Calculated properties

| compound | symmetry | case | experiment | method | theoretical bandgap energy [eV] |
|---|---|---|---|---|---|
| Al₂As₃Ga₂P | R3m, no. 160 | - | - | DFT-LDA | 1.15 |
| 2H-SiC | P63mc | (10-10) surface, 10.7 Å film, hydrogen-capped | bulk SiC (2H, P63mc): band gap 3.3 eV | HSE06@PBE | 3.73 |
| rock salt ClLi | - | (110) surface plane, 16.1-Å-thick slab | bulk ClLi (NaCl structure, Fm-3m): band gap 9.3 eV | HSE06@PBE | 6.40 |
| Zn2SeTe | P3m1 | - | ZnSe0.5Te0.5 (alloy, F-43m): band gap 2.3 eV | HSE06@PBE | 1.23 |
| rock salt GaN | - | - | GaN (wurtzite, P63mc): band gap 3.3 eV | WC | 0.33 |
| Se₂Zr | P2₁/c, no. 14 | - | Se2Zr (1T, P-3m1): band gap 1.2 eV | HSE06 hybrid DFT | 0.86 |
| BiGeSbTe₄ | R3m, no. 160 | - | BiGeSbTe4 (trigonal, R-3m): band gap 0.2 eV | GGA-PBE | 0.34 |
| wulfenite (MoO₄Pb) | - | (001) surface plane, 12.0-Å-thick slab | - | GGA-PBEsol | 2.51 |
| ordered CdSe₀.₅Te₀.₅ | P3m1, no. 156 | (11-20) surface plane, 4.5-Å-thick slab | - | PBE0@PBE | 3.59 |
| beta-OPb | Pbcm, no. 57 | atomically thin sheet, 2-layer | bulk OPb (orthorhombic, Pbcm): band gap 2.7 eV (indirect) | HSEsol | 3.25 |
| Cu3Sn | Pmmn | (100) surface, 8.7 Å film | bulk Cu3Sn (phase not stated): band gap 0 eV (a metal, no gap) | r2SCAN meta-GGA | 0.00 |
| BN | F-43m, no. 216 | (110) surface plane, 3.8-Å-thick slab | bulk BN (cubic, F-43m): band gap 6.0 eV (uncertainty 0.5 eV, X-ray emission spectra) | GLLB-SC | 2.40 |